Cu2CdSnSTe3 (Cm) by hybrid DFT (HSE06) → ΔEf -0.4 eV per atom
RbCu4P3 (R-3m) by hybrid DFT (HSE06) → ΔEf 0.0 eV per atom
Sc3InB4 (Pmmm) by OFR2 → ΔEf -0.7 eV per atom
AuCaBaP (F-43m) by PET-OMAD-S (machine-learned potential) → ΔEf -0.8 eV per atom
AgAuCa2 (P4/mmm) by DFT (PBEsol) → ΔEf -0.5 eV per atom
lutetium oxide iodide (P4/nmm) by HSE06+D3(BJ) (remark: doubtful: it includes the strain energy of another functional's geometry) → ΔEf -3.1 eV per atom
Ti2WZrSi4 (Pm) by PET-OMAD-S (machine-learned potential) → ΔEf -0.7 eV per atom
AlRhCuNb (P4mm) by DFT (r2SCAN) → ΔEf -0.5 eV per atom
HfTaSi (Fmmm) by hybrid DFT (HSE06) → ΔEf -0.7 eV per atom
sodium metazirconate (C2/c) by DFT (r2SCAN) → ΔEf -2.7 eV per atom; vs lab value: formation enthalpy -1686 kJ/mol (powder, 298.15 K, hydrofluoric-acid solution calorimetry)
SnHf4S6Se4 (P3m1) by rVV10 → ΔEf -1.3 eV per atom
SnFe9Si2 (Immm) by DFT-LDA (remark: doubtful: it includes the strain energy of another functional's geometry) → ΔEf -0.2 eV per atom
Ga3MgO (Pm-3m) by MACE-MPA-0 (machine-learned potential) → ΔEf -0.4 eV per atom
GaIn2PdIr2 (I4mm) by hybrid DFT (HSE06) → ΔEf -0.5 eV per atom
NaCsH4N2 (Pm) by DFT (r2SCAN) → ΔEf -0.4 eV per atom
Ni2BaAs2 (P-3m1) by hybrid DFT (HSE06) → ΔEf -0.6 eV per atom